Calculated properties

* 2H-copper gallium oxide in P6_3/mmc: PBEsol shear modulus (Hill average) 62.02 GPa, Young's modulus (Hill average) 165.7 GPa, elastic constant C11 245.2 GPa, elastic constant C12 87.65 GPa, elastic constant C13 107.3 GPa
* rutile germanium dioxide, +3% biaxial strain parallel to (001): PBEsol shear modulus (Hill average) 118.2 GPa, Young's modulus (Hill average) 287.4 GPa, elastic constant C11 209.9 GPa, elastic constant C12 91.90 GPa, elastic constant C13 133.2 GPa [experiment: unstrained GeO2 (P42/mnm): C11 337.2 GPa (single crystal, ultrasonics), C12 188.2 GPa (single crystal, ultrasonics), C13 187.4 GPa (single crystal, ultrasonics); unstrained GeO2 (tetragonal, P42/mnm): shear modulus 150 GPa, Young's modulus 378 GPa (isotropic average)]
* rock-salt cesium hydride in Fm-3m: PBEsol shear modulus (Hill average) 7.54 GPa, Young's modulus (Hill average) 18.16 GPa, elastic constant C11 26.53 GPa, elastic constant C12 2.11 GPa, elastic constant C44 5.40 GPa
* KTaSe3 in Pm-3m: PET-MAD-S 1.6 (machine-learned potential) shear modulus (Hill average) 36.03 GPa, Young's modulus (Hill average) 92.66 GPa, elastic constant C11 146.9 GPa, elastic constant C12 34.66 GPa, elastic constant C44 26.58 GPa, Poisson's ratio (Hill average) 0.286
* Ca3AsCl3 in Pm-3m, lattice fixed to that of Ca3PCl3: PET-MAD-S 1.6 (machine-learned potential) shear modulus (Hill average) 29.88 GPa, Young's modulus (Hill average) 73.33 GPa, elastic constant C11 107.4 GPa, elastic constant C12 13.51 GPa, elastic constant C44 21.90 GPa, Poisson's ratio (Hill average) 0.227
* TaNbP2 in P4/mmm: PET-OMAD-S (machine-learned potential) shear modulus (Hill average) 56.05 GPa, Young's modulus (Hill average) 153.0 GPa, elastic constant C11 259.9 GPa, elastic constant C12 207.6 GPa, elastic constant C13 95.24 GPa, elastic constant C33 380.8 GPa
* In2GaPSb2 in I-4m2: PBEsol shear modulus (Hill average) 26.78 GPa, Young's modulus (Hill average) 68.59 GPa, elastic constant C11 92.82 GPa, elastic constant C12 23.32 GPa, elastic constant C13 39.87 GPa, elastic constant C33 77.42 GPa
* HfMoSi in P3m1: PET-OMAD-S (machine-learned potential) shear modulus (Hill average) 38.24 GPa, Young's modulus (Hill average) 105.6 GPa, elastic constant C11 197.3 GPa, elastic constant C12 88.67 GPa, elastic constant C13 144.1 GPa, elastic constant C33 212.0 GPa